Simulation summary

Experiment gives RbLiS (P4/nmm) a volume of 23.67 Å³/atom (diffraction). When RbLiS in P-6m2 is calculated with r2SCAN, the volume is 25.1 Å³ per atom. We ran BEEF-vdW on NbSbS in Immm and found that its density of states within about 0.2 eV of the Fermi level is 0.846 states/eV per atom. When Ba2ScZrO6 in Fm-3m is calculated with PBEsol, the density of states within about 0.2 eV of the Fermi level is 0.722 states/eV per atom. When MgCd3SeTe2S in Pm is calculated with HISS, the volume is 30.1 Å³ per atom. We ran PBEsol on CaMgSn2O6 in Imm2 and found that its static permittivity is 38.2. When Sr2As2O2S3 in C2/m is calculated with PBEsol, the energy of formation is -1.52 eV per atom. When Y2ScNiCu2Al3 in Amm2 is calculated with PBEsol, the lowest optical phonon at the zone centre (negative if imaginary) is 113.7 cm⁻¹, the electron-phonon coupling constant λ is 0.440 and the electrons' mean free path at 300 K is 3.781 nm. When Li2AlBS4 in I-4 is calculated with PBEsol, the static permittivity is 7.5. When KRb3Pt2H4 in P-4m2 (-0.8% [100] uniaxial strain) is calculated with ωB97X, the theoretical band gap is 6.81 eV. When Hf2TaAl in P4/mmm is calculated with r2SCAN, the density of states within about 0.2 eV of the Fermi level is 0.962 states/eV per atom, the mean Fermi velocity is 2.975 10⁵ m/s, the Drude plasma energy (mean over directions) is 3.950 eV, the Drude plasma energy (in the basal plane) is 3.592 eV, the Drude plasma energy (along c) is 4.583 eV and the resistivity times mean free path, ρλ (mean over directions) is 12.63 10⁻¹⁶ Ω m². We ran Stillinger-Weber (force field) on ordered Cd0.625Hg0.375S in P3m1 (biaxially strained by -3% in the (0001) plane) and found that its lowest optical phonon at the zone centre (negative if imaginary) is 26.54 cm⁻¹. As measured, AlPO4 (P3121) has a volume of 12.86 Å³/atom (diffraction). When cristobalite-type aluminum phosphate in I-4 is calculated with LDA, the volume is 15.1 Å³ per atom. We ran r2SCAN on cobalt monosilicide in Pnma (biaxially strained by -1.2% in the (001) plane) and found that its longest distance from Co to its first shell of neighbours is 2.359 Å and its strain normal to the (001) plane is 0.981 %. When CoCu5 in P2/m is calculated with r2SCAN, the density of states within about 0.4 eV of the Fermi level is 0.382 states/eV per atom, the spin polarisation near the Fermi level is -21.10 %, the highest zone-centre vibration of the computed cell is 269.2 cm⁻¹ and the largest spin moment on one atom is 1.869 μB. We ran PBEsol on Na3Eu2BiS6 in C2/m (remark: doubtful: the cells may be in different spin or electronic states, so their differences needn't come from the stated change) and found that its highest zone-centre vibration of the computed cell is 239.6 cm⁻¹. When In2SSe2 in R-3m is calculated with r2SCAN+D3(BJ) (remark: without LO-TO splitting), the top optical phonon is 236 cm⁻¹. When TiAgAl3 in P3m1 is calculated with optB86b-vdW, the density of states within about 0.2 eV of the Fermi level is 0.639 states/eV per atom. We ran PET-OMAD-S (machine-learned potential) on NbAl5 in R-3c and found that its energy of formation is -0.24 eV per atom. We ran PBEsol on Cs2ScCl5 in P4/mmm (remark: doubtful) and found that its mean electron mass is 2.49 electron masses. We ran r2SCAN on Bi2Te2O7 in C2/m and found that its energy of formation is -1.18 eV per atom. When Cu2In2B in Immm is calculated with PBEsol, the bulk modulus is 99 GPa. When Ti3In in I4/mmm is calculated with r2SCAN+rVV10 (remark: doubtful: it includes the strain energy of another functional's geometry), the energy relative to the Pm-3m structure is -16.85 meV/atom. When Cr3Si in Pm-3n (-1.2% biaxial strain in the (001) plane) is calculated with r2SCAN (remark: without LO-TO splitting), the top optical phonon is 451 cm⁻¹. When CdAgCu in I4mm is calculated with r2SCAN, the theoretical band gap is 0.00 eV. In the lab, LiNb3O8 (P21/c) shows a static permittivity of 34 (ceramic, at microwave frequency). When lithium triniobate in Cm is calculated with PBEsol, the static permittivity is 30.6. We ran PBEsol on TaNb2Cu6In3 in Cmmm and found that its lowest optical phonon at the zone centre (negative if imaginary) is 50.29 cm⁻¹. When K2GeCl6 in I4/m (+1.5% shear deformation between [100] and [001]) is calculated with r2SCAN, the mean distance to the nearest neighbour is 2.532 Å, the shortest distance from Cl to its first shell of neighbours is 2.305 Å and the longest distance from Cl to its first shell of neighbours is 2.310 Å. We ran PET-MAD-S 1.6 (machine-learned potential) on LaTi2Ir2 in I4/mmm and found that its volume is 20.1 Å³ per atom. We ran PBEsol on CuAgPb2N2O2 in Pm (remark: without LO-TO splitting) and found that its top optical phonon is 674 cm⁻¹. When Sr2ZnSe2F2 in P-4m2 (in the Sr2ZnTe2F2 lattice) is calculated with RS-DDH, the theoretical smallest direct gap is 2.907 eV. We ran LDA on SnCd3Te4 in I-42m and found that its lowest optical phonon at the zone centre (negative if imaginary) is 22.03 cm⁻¹. We ran PBEsol on α-SnS in Pnma (-2.25% uniaxial strain along [010], other dimensions held) (remark: without LO-TO splitting) and found that its top optical phonon is 273 cm⁻¹.